Formula, Symmetry, System, experiment, Functional, Remark, Average volume per atom [Å3/atom]
HfZrTa2O8, Pm, -, -, PBEsol, -, 10.9
Mo2SSe2Te, P3m1, -0.75% uniaxial strain along [0001], -, PBE+D3(BJ), -, 19.9
RbF, "F-43m, No. 216", -, RbF (Fm-3m): volume 22.43 Å³/atom (diffraction), RPBE, -, 33.0
γ-CuI, F-43m, +1% biaxial strain in the (111) plane, unstrained CuI (F-43m): volume 27.74 Å³/atom (diffraction), PBE, doubtful, 28.9